{"compound": "Cu3Au-type MnNi3", "system": "(001) biaxial strain, ε = +1.6%", "expt.": "unstrained MnNi3 (Cu3Au type (L1_2), Pm-3m): saturation moment per atom = 1.02 μB", "method": "DFT-LDA", "total magnetic moment per atom [μB per atom]": 1.09}
{"compound": "Al4YZn3", "space_group": "P4/mmm", "method": "DFT (PBEsol)", "density of electronic states g(E) within roughly 0.2 eV on either side of the Fermi level [states/eV per atom]": 0.207, "shear modulus (VRH average) [GPa]": 44.19, "polycrystalline Young's modulus (Hill) [GPa]": 112.9, "C11 [GPa]": 121.6, "C12 [GPa]": 58.92, "C13 [GPa]": 66.48}
{"compound": "CsSnSb", "space_group": "R3m", "method": "DFT (PBEsol)", "mean atomic volume [Å^3/atom]": 40.3}
{"compound": "Ca2ClN", "space_group": "P6_3/mmc", "method": "evGW@r2SCAN", "calculated band gap [eV]": 4.49}
{"compound": "MoNb3W2", "space_group": "P2/m", "method": "DFT (PBEsol)", "bulk modulus K [GPa]": 242}
{"compound": "C3NbSiW", "space_group": "P3m1", "system": "+1.6% biaxial strain parallel to (10-10), zero out-of-plane strain", "method": "PET-OMat-S (machine-learned potential)", "remark": "without LO-TO splitting", "highest phonon wavenumber at q = 0 (without LO–TO splitting) [cm^-1]": 674}
{"compound": "Al2AsIn2N3", "space_group": "Pmm2", "method": "HSE03", "density of electronic states g(E) within roughly 0.2 eV on either side of the Fermi level [states/eV per atom]": 0.098}
{"compound": "NbS4Sc", "space_group": "P2/c", "method": "OFR2", "mean atomic volume [Å^3/atom]": 19.8}
{"compound": "ordered LaTa0.5Nb0.5Se4", "space_group": "C2", "method": "r2SCAN meta-GGA", "wavenumber of the lowest-lying optical phonon at the Brillouin zone centre (negative if imaginary) [cm^-1]": 48.81}
{"compound": "OScSe2Y", "space_group": "P4/nmm", "method": "TPSS", "calculated band gap [eV]": 0.00}
{"compound": "KNbF6", "space_group": "Fm-3m", "expt.": "KNbF6 (P-4c2): volume = 16.85 Å³/atom (diffraction)", "method": "r2SCAN meta-GGA", "mean atomic volume [Å^3/atom]": 23.3}
{"compound": "BiLiS2", "space_group": "R-3m", "system": "(0001) biaxial strain, ε = -1.5%", "method": "DFT (PBEsol)", "calculated Eg^dir [eV]": 1.390}
{"compound": "ordered Ba0.5Ca0.5F", "space_group": "R-3m", "method": "HSE06 hybrid DFT", "calculated band gap [eV]": 0.00}
{"compound": "Na2MoOF5", "space_group": "I4mm", "method": "BEEF-vdW", "directional harmonic mean hole mass ⟨1/mh*⟩⁻¹ [m0]": 6.357, "highest spin moment of any atom [Bohr magnetons]": 0.882}
{"compound": "ordered Mg0.5Hg0.5S", "space_group": "Pmc2_1", "method": "SOGGA11", "directional harmonic mean hole mass ⟨1/mh*⟩⁻¹ [m0]": 0.705, "shear modulus (VRH average) [GPa]": 16.79, "polycrystalline Young's modulus (Hill) [GPa]": 43.38, "Voigt-Reuss-Hill Poisson ratio ν_VRH": 0.291, "isotropic aggregate VP [km s⁻¹]": 3.527, "shear sound speed (polycrystalline) [km s⁻¹]": 1.913}
{"compound": "double perovskite Ca3O6W", "system": "+2.4% biaxial strain parallel to (100), zero out-of-plane strain", "expt.": "unstrained Ca3O6W (P21/c): highest zone-centre phonon = 811 cm⁻¹ (powder, Raman)", "method": "PET-OMat-S (machine-learned potential)", "remark": "without LO-TO splitting", "highest phonon wavenumber at q = 0 (without LO–TO splitting) [cm^-1]": 742}
{"compound": "Mg2RuSn", "space_group": "P6_3/mmc", "method": "DFT (PBEsol)", "density of electronic states g(E) within roughly 0.2 eV on either side of the Fermi level [states/eV per atom]": 0.602, "shear modulus (VRH average) [GPa]": 38.92, "polycrystalline Young's modulus (Hill) [GPa]": 102.3, "C11 [GPa]": 180.3, "C12 [GPa]": 105.6, "C13 [GPa]": 40.31}
{"compound": "Ca3In2Sn", "space_group": "Cmmm", "method": "DFT (PBEsol)", "intraband plasma frequency ωp (isotropic average) [eV]": 4.231, "(ρλ)_avg over directions [10⁻¹⁶ Ω m²]": 22.70}
{"compound": "BMn2", "space_group": "I4/mcm", "system": "(100) biaxial strain, ε = +2%", "expt.": "unstrained BMn2 (CuAl2 type, I4/mcm): a = 5.148, c = 4.208 Å (X-ray diffraction), density = 7.19 g/cm³ (X-ray density, X-ray diffraction)", "method": "r2SCAN meta-GGA", "c [Å]": 4.152, "crystallographic density Dx [g/cm^3]": 7.622, "average nearest-neighbor distance [Å]": 2.123, "minimum distance from B to its nearest neighbors [Å]": 2.076, "longest center-to-vertex distance in the B coordination polyhedron [Å]": 2.172, "out-of-plane strain normal to (100) [%]": -1.509}
{"compound": "LaPdSi", "space_group": "I41md", "method": "WC", "calculated band gap [eV]": 0.00}
{"compound": "CoFe3Ni2", "space_group": "P4/mmm", "method": "EAM (force field)", "bulk modulus K [GPa]": 140}
{"compound": "ordered Mg0.25Cd0.75S", "space_group": "P3m1", "system": "+3% strain along [0001], no Poisson relaxation", "method": "r2SCAN meta-GGA", "calculated Eg^dir [eV]": 1.839}
{"compound": "1T-MnSe2", "space_group": "P-3m1", "expt.": "MnSe2 (Pa-3): formation enthalpy = -40 kcal/mol", "method": "rVV10", "enthalpy of formation [eV/atom]": -0.44}
{"compound": "Ag2Cs2HfS4", "space_group": "C222", "method": "EV93", "directional harmonic mean hole mass ⟨1/mh*⟩⁻¹ [m0]": 1.008}
{"compound": "Al3CoPt2", "space_group": "P4/mmm", "system": "-1.5% [110] uniaxial strain", "method": "DFT (PBEsol)", "remark": "without LO-TO splitting", "highest phonon wavenumber at q = 0 (without LO–TO splitting) [cm^-1]": 362}
{"compound": "Heusler Co2FeGa", "system": "(001) biaxial strain, ε = +1.6%", "method": "PBEsol+DMFT", "maximum long-time d-shell magnetic moment in the paramagnetic phase [Bohr magnetons]": 2.591, "max. d-shell μ_inst [Bohr magnetons]": 2.794}
{"compound": "Ba4LiZn", "space_group": "P4/mmm", "method": "r2SCAN meta-GGA", "phonon-limited in-plane resistivity ρab at room temperature [μΩ cm]": 82.26, "phonon-induced electrical resistivity in the c direction at room temperature [μΩ cm]": 110.2, "electron-phonon coupling constant λ": 0.506, "300 K electron mean free path [nm]": 3.792}
{"compound": "Br2Mg2Se", "space_group": "P-3m1", "method": "rev-vdW-DF2", "remark": "without LO-TO splitting", "highest phonon wavenumber at q = 0 (without LO–TO splitting) [cm^-1]": 330}
{"compound": "CoHfNiSi3", "space_group": "R3m", "system": "(0001) biaxial strain, ε = -0.5%", "method": "HSE06 hybrid DFT", "calculated band gap [eV]": 0.00}
{"compound": "Hg4Se4SnTe", "space_group": "I-4m2", "method": "DFT (PBEsol)", "enthalpy of formation [eV/atom]": -0.16}
{"compound": "AuTi2V", "space_group": "P4_2/mmc", "method": "optB88-vdW", "mean atomic volume [Å^3/atom]": 15.7}
{"compound": "P2PdS6", "space_group": "Pmna", "method": "DFT (PBEsol)", "mean atomic volume [Å^3/atom]": 21.9}